Formula	Symmetry	measured	Method	Largest on-site spin moment [μ_B]	E_MAE (easy axis > 0) [meV per atom]	Volumetric magnetocrystalline anisotropy Kmc (positive for easy axis, negative for easy plane) [MJ/m³]	Orbital contribution to the magnetic moment of the most magnetic element [μ_B]
MnCsSb	P4/nmm, #129	ordered moment 4.31 μB (for Mn, at 10 K, by neutron diffraction)	LDA	3.567	0.172	0.865	0.054